First-principles data

In experiments on TbTiGe (P4/nmm), the volume is 20.76 Å³/atom (diffraction). r2SCAN gives CeScSi-type TbTiGe a volume of 21.2 Å³/atom.
r2SCAN predicts that the (310) facet of W3Al (Pm-3n) has a work function of 4.53 eV.
r2SCAN+rVV10 predicts that a neutral Te vacancy in BeGa2Te4 (I-4) (Te-rich) has a defect formation energy of 2.37 eV.
r2SCAN+rVV10 gives the (130) surface of Sc3Ge7 (Cmmm) a surface energy of 1.05 J/m2.
r2SCAN predicts that a neutral Se vacancy (VSe) in stannite-type copper magnesium tin selenide has a change of the net moment by a vacancy of 0.00 μB.
r2SCAN gives SrPd2Tl2 (Pnma) an energy of formation of -0.46 eV/atom.
a hydrogen-like model (on r2SCAN's band mass) gives Mg on Al's site in AlN (Fm-3m) (remark: a hydrogen-like estimate) a defect's acceptor level, above the valence-band top of 0.05 eV and a defect's deepest level, from the nearer band edge of 0.05 eV.
HSE06 predicts that Ca16N8ClF7 (P-1) has a net moment of 0.00 μB/atom.
r2SCAN predicts that the (001) surface of Zr2CdAl (P4/mmm) has a surface energy of 1.56 J/m2.
r2SCAN predicts that CsNdZnSe3 (Cmcm) has a shear modulus of 13.4 GPa and a Young's modulus of 33.9 GPa.
HSE06 predicts that C5H9ON (P21/c) has a calculated band gap of 5.98 eV.
r2SCAN predicts that Y5TiN4 (C2/m) has an energy of formation of -1.40 eV/atom.
r2SCAN+rVV10 predicts that Sn4SbSe7 (Cm) has a net moment of 0.00 μB/atom.
r2SCAN+rVV10 predicts that ilmenite-type zinc metagermanate (R-3) has a shear modulus of 67 GPa and a Young's modulus of 180 GPa.
r2SCAN predicts that Fe4Pt5Zn (P4/mmm) has a volume of 13.9 Å³/atom.
r2SCAN gives TiRh3 (Pm-3m) an energy of formation of -0.67 eV/atom.
r2SCAN+rVV10 gives ordered LaI1.5Cl1.5 (P-6) a net moment of 0.00 μB/atom.
r2SCAN predicts that the (1-10) facet of KBi4Cu3W8O32 (P-1) has a surface energy of 0.44 J/m2.
Experimentally, Au2S (Pn-3m) has a volume of 21.09 Å³/atom (diffraction). HSEsol gives Au2S (Pn-3m) a volume of 24.0 Å³/atom.
r2SCAN gives Cu2SnTeS2 (Imm2) a net moment of 0.00 μB/atom.
HSE06 predicts that In4Se3S2 (P21/m) has a calculated band gap of 1.03 eV.
r2SCAN gives the (001) surface of beta-CdP2 (P43212) an adsorption energy of whole CH4 in r2SCAN of -0.12 eV.
r2SCAN+rVV10 predicts that the (021) facet of Sc2Ti2O7 (C2/m) has a surface energy of 1.25 J/m2.
r2SCAN gives Ag6ZnSn (Pmm2) a net moment of 0.00 μB/atom.
RPBE predicts that the (201) surface of ScPd6Sn (P4/mmm) has an adsorption energy of OH by RPBE of -0.61 eV.
r2SCANh predicts that Ag40ScSb7S32 (Cm) has a calculated band gap of 1.49 eV.
r2SCAN gives the (10-10) facet of alpha-scandium (remark: on (10−10), with the saddle 0.98 eV below the gas) a barrier to splitting gaseous H2O in r2SCAN of 0.00 eV.
r2SCAN predicts that niobium tin carbide MAX phase has a net moment of 0.00 μB/atom.
DD-r2SCANH gives white phosphorus (P-1) an excess of the least direct gap over the band gap by DD-r2SCANH of 0.03 eV.
HSE06 with spin-orbit coupling predicts that ZnAlSbTe (R3m) has a calculated band gap of 1.81 eV.
HSE06 predicts that Ti4InN2 (Cmcm) has a calculated band gap of 0.00 eV.
r2SCAN, against HSE06's band edges gives interstitial H in Al2Sn(BO3)2F2 (I41/amd) a defect's donor level, below the conduction-band bottom of 2.59 eV, a defect's deepest level, from the nearer band edge of 2.59 eV, a defect's acceptor level, above the valence-band top of 2.74 eV and a formation energy of interstitial H⁺ at the valence-band top of -0.66 eV.